Simulation summary

PET-OMat-S (machine-learned potential) gives LuTi2Ir2 (I4/mmm) a bulk modulus of 149 GPa. PET-OMat-S (machine-learned potential) gives Mn2Fe3Pt2Ni3 (P4/mmm) a bulk modulus of 172 GPa. r2SCAN predicts that Fe7Ni2 (P-3m1) has a bulk modulus of 181 GPa. r2SCAN predicts that Cu7Ag (Fm-3m) (on the lattice of Pd7Ag) has a bulk modulus of 38 GPa. PET-MAD-S 1.6 (machine-learned potential) gives Zr5N4 (R-3m) a bulk modulus of 163 GPa. MACE-MPA-0 (machine-learned potential) predicts that V6CrGe (Pm-3) has a bulk modulus of 144 GPa. MACE-MPA-0 (machine-learned potential) gives TaW2Ti4Nb2 (C2/m) a bulk modulus of 143 GPa. Measurements on CdTe (zincblende, F-43m) find a bulk modulus of 42.4 GPa. PBEsol gives CdTe (R3m) a bulk modulus of 41 GPa. EAM (force field) predicts that TaPd3 (Pmmn) (on the lattice of TaNi3) has a bulk modulus of 673 GPa. PBEsol predicts that InAlPAs (P3m1) (lattice parameters set to InAlPSb values) has a bulk modulus of 39 GPa. PBEsol predicts that SrCa2N2 (P-3m1) has a bulk modulus of 69 GPa. PBEsol predicts that LaAgIn5 (P4/mmm) has a bulk modulus of 60 GPa. PET-OMat-S (machine-learned potential) gives V2Al (Fmmm) a bulk modulus of 151 GPa. MEAM (force field) predicts that Co5Fe3 (Cmmm) has a bulk modulus of 214 GPa. rev-vdW-DF2 gives Al6Se5S (P3m1) a bulk modulus of 31 GPa. r2SCAN gives Ti2V3Rh (R-3m) (lattice parameters set to Hf2V3Rh values) a bulk modulus of 128 GPa. PET-OMat-S (machine-learned potential) gives Ti3Ni2Zn (P4/mmm) a bulk modulus of 136 GPa. r2SCAN gives TiNb2WC4 (R3m) a bulk modulus of 315 GPa. PBEsol gives Cs2RbInF6 (Fm-3m) a bulk modulus of 33 GPa. PET-OMat-S (machine-learned potential) gives Mn2AuCuN (P4/mmm) a bulk modulus of 122 GPa. PBEsol predicts that Mo2NiCo (P4/mmm) (remark: doubtful) has a bulk modulus of 272 GPa. PBEsol gives HfZrAl (P63/mmc) a bulk modulus of 114 GPa. SevenNet-l3i5 (machine-learned potential) gives Ba3NiN2O (P4/mmm) a bulk modulus of 57 GPa. PET-OMat-S (machine-learned potential) gives Ti2Fe2Ir4CoNi3Ga4 (Fmm2) a bulk modulus of 176 GPa. MACE-MPA-0 (machine-learned potential) predicts that CoPd4NiSn2 (Amm2) has a bulk modulus of 139 GPa. PBEsol predicts that RbSnBi (P63mc) has a bulk modulus of 21 GPa. PET-MAD-S 1.6 (machine-learned potential) gives Ag5Cu3 (P4/mmm) a bulk modulus of 98 GPa. r2SCAN gives wurtzite ZnPo a bulk modulus of 42 GPa. Measurements on UPd2Al3 (P6/mmm) find a bulk modulus of 159 GPa (powder, 295 K, synchrotron XRD in diamond anvil cell). PBEsol gives UPd2Al3 (P6/mmm) (remark: not the ground state) a bulk modulus of 133 GPa. PBEsol gives A15 Mo3Sn a bulk modulus of 235 GPa. PET-OMat-S (machine-learned potential) gives Pt2ZnPb2 (P-3m1) a bulk modulus of 51 GPa. In experiments on Co (Fm-3m), the bulk modulus is 182 GPa (300 K). PBEsol predicts that Co (Fm-3m) has a bulk modulus of 241 GPa.